Computed values

When a sheet of TaWS3Se (-1% uniaxial strain in its plane, at right angles to a shortest lattice vector) is calculated with PBEsol, the a is 3.271 angstrom, the lattice constant b is 5.602 angstrom, the nearest-neighbor distance averaged over all atoms is 2.433 angstrom, the thickness between the outermost atoms is 3.277 angstrom, the shortest W nearest-neighbour distance is 2.399 angstrom and the maximum distance from W to its first-shell neighbors is 2.537 angstrom.

We ran PBE on a sheet of Ge2MoCrTe6 (-2% biaxial strain in its plane) and found that its nearest-neighbor distance averaged over all atoms is 2.615 angstrom, its thickness between the outermost atoms is 3.585 angstrom, its shortest Ge nearest-neighbour distance is 2.419 angstrom and its maximum distance from Ge to its first-shell neighbors is 2.617 angstrom.

When rhombohedral PbZnSe<sub>2</sub> (R3m) is calculated with PBEsol, the electron band mass is 0.43 mₑ.

We ran PBEsol on orthorhombic TiSi (Cmmm) (+1.2% isotropic strain within the (100) plane) and found that its volume per atom is 14 Å³ per atom.

We ran RPBE on monoclinic Tl<sub>3</sub>AsSe<sub>2</sub>S (Cm) and found that its volume per atom is 36 Å³ per atom.

We ran PBEsol on trigonal ReWS<sub>4</sub> (P-3m1) (remark: doubtful) and found that its electronic DOS in a window of about ±0.4 eV centered on the Fermi energy is 0.445 states/eV per atom.

When monoclinic Zr<sub>2</sub>N<sub>2</sub>O (P2<sub>1</sub>/m) (+3% isotropic strain within the (001) plane) is calculated with PET-MAD-S 1.6 (machine-learned potential), the volume per atom is 13 Å³ per atom.

We ran r2SCAN on SnSiO4 (Cmmm) (+1% uniaxial strain along [100]) and found that its total energy per atom referenced to zero strain is 1.205 meV atom⁻¹ and its uniaxial stress σ (positive in tension) is 4.273 GPa.

We ran PET-MAD-S 1.6 (machine-learned potential) on rocksalt SnP (Fm-3m) and found that its Hill-averaged shear modulus G<sub>H</sub> is 40.62 GPa, its modulus of elasticity (Hill average) is 102.7 GPa, its elastic stiffness constant C<sub>11</sub> is 151.3 GPa, its elastic stiffness constant C<sub>12</sub> is 33.11 GPa, its elastic stiffness constant C<sub>44</sub> is 31.48 GPa and its Poisson's ratio from the Hill-averaged bulk and shear moduli is 0.264.

We ran MACE-MPA-0 (machine-learned potential) on orthorhombic ScPb<sub>2</sub>TaO<sub>6</sub> (Pmm2) (-0.5% isotropic strain within the (001) plane) and found that its volume per atom is 14 Å³ per atom.

When GeVN2 (R-3m) is calculated with PET-OMat-S (machine-learned potential) (remark: without LO-TO splitting), the ω<sub>max</sub>(Γ) is 456 cm⁻¹.

When tetragonal Fe<sub>2</sub>CoNi (P4/mmm) is calculated with r2SCAN, the total magnetic moment per atom is 2.2 μB/atom.

We ran GFN1-xTB (tight binding) on monoclinic NiCu<sub>7</sub> (C2/m) (-1.2% isotropic strain within the (001) plane) and found that its total energy per atom referenced to zero strain is 0.804 meV atom⁻¹ and its average in-plane normal stress (+ tensile, − compressive) is -1.283 GPa.

When tetragonal BaPbSn<sub>2</sub>O<sub>6</sub> (P4/mmm) (+0.5% [100] uniaxial strain) is calculated with PBEsol, the total energy per atom referenced to zero strain is 0.198 meV atom⁻¹ and the uniaxial stress σ (positive in tension) is 1.152 GPa.

When WMoSe4 (P-6m2) (+4.5% biaxial strain in the (0001) plane) is calculated with rev-vdW-DF2, the calculated E<sub>g</sub> is 0.4 eV. In experiments on Mo0.5W0.5Se2 (monolayer, P63/mmc), the optical gap is 1.57 eV (monolayer, 300 K, photoluminescence).

When tetragonal LiAgClBr (P4/mmm) (+2.4% isotropic strain within the (100) plane) is calculated with PBE+D3, the calculated E<sub>g</sub> is 1.1 eV.

We ran PBE on trigonal InGa<sub>3</sub>P<sub>4</sub> (P3m1) and found that its θ<sub>D</sub>^el is 378.3 K.

We ran HSE06 on monoclinic YIn<sub>2</sub>Cu<sub>3</sub>O<sub>6</sub> (C2/m) (+2.4% [001] uniaxial strain) and found that its calculated E<sub>g</sub> is 2.3 eV.

We ran PBEsol on orthorhombic Ru<sub>3</sub>Pt (Imm2) and found that its a is 2.712 angstrom, its lattice constant b is 8.623 angstrom, its lattice parameter c is 4.695 angstrom, its theoretical density is 15.07 g cm⁻³ and its nearest-neighbor distance averaged over all atoms is 2.642 angstrom.

We ran PBE on MnCoPd3Cu3 (Pmm2) (remark: doubtful) and found that its electronic DOS in a window of about ±0.2 eV centered on the Fermi energy is 0.910 states/eV per atom.

We ran PBE on tetragonal SnSiGe<sub>2</sub> (P-4m2) and found that its E<sub>f</sub> is 0.1 eV/atom.

When cubic Ba<sub>2</sub>ScSbS<sub>6</sub> (Fm-3m) is calculated with PBE, the calculated E<sub>g</sub> is 0.0 eV.

When rhombohedral ScBi<sub>2</sub>FeO<sub>6</sub> (R3) (+1% isotropic strain within the (0001) plane) is calculated with PBE, the largest on-site spin moment is 3.926 μB, the total energy per atom referenced to zero strain is 1.989 meV atom⁻¹ and the average in-plane normal stress (+ tensile, − compressive) is 2.525 GPa.

When trigonal W<sub>2</sub>SeTe<sub>3</sub> (P3m1) is calculated with r²SCAN+rVV10, the calculated E<sub>g</sub> is 0.9 eV.